DFT results

GaSe in P-6m2, Rh substituting for Ga (site 1 of 2), 1 in 16 / HSE06+D3(BJ) / calculated widest gap near the Fermi level 0.281 eV / calculated gap between filled and empty levels 0.000 eV; vs lab value: undoped GaSe (epsilon (2H) layered polytype, P-6m2): band gap 1.95 eV (optical absorption)
kieserite-type H2MnSeO5 / HSE06 (remark: not the ground state) / calculated widest gap near the Fermi level 3.680 eV / calculated gap between filled and empty levels 3.680 eV / largest spin moment on one atom 4.423 μB
K2PbSSe in P-1, Te substituting for Se, 1 in 6 / r2SCAN+D3(BJ) / calculated widest gap near the Fermi level 1.424 eV / calculated gap between filled and empty levels 1.424 eV
γ-Ag3SI, N_{S} defect, 1 in 7 / HSE06 / calculated widest gap near the Fermi level 1.134 eV / calculated gap between filled and empty levels 0.000 eV; vs lab value: undoped Ag3SI (β, Pm-3m): optical gap 1.11 eV (298 K, annealed, photoacoustic spectroscopy)
Ba2Ca2As2O in I4/mmm, Ge substituting for As, 1 in 10 / TASK / calculated widest gap near the Fermi level 0.614 eV / calculated gap between filled and empty levels 0.538 eV
Ca2AlGeAs in P-1, neutral V_{Al} defect, 30-atom cell / r2SCAN / calculated widest gap near the Fermi level 0.381 eV / calculated gap between filled and empty levels 0.000 eV
WCl2Br2 in Immm, neutral V_{Br} defect (site 1 of 2), 30-atom cell / LDA (remark: doubtful) / calculated widest gap near the Fermi level 0.770 eV
In7P2As2Sb3 in R3m / HISS / calculated widest gap near the Fermi level 0.225 eV / calculated gap between filled and empty levels 0.225 eV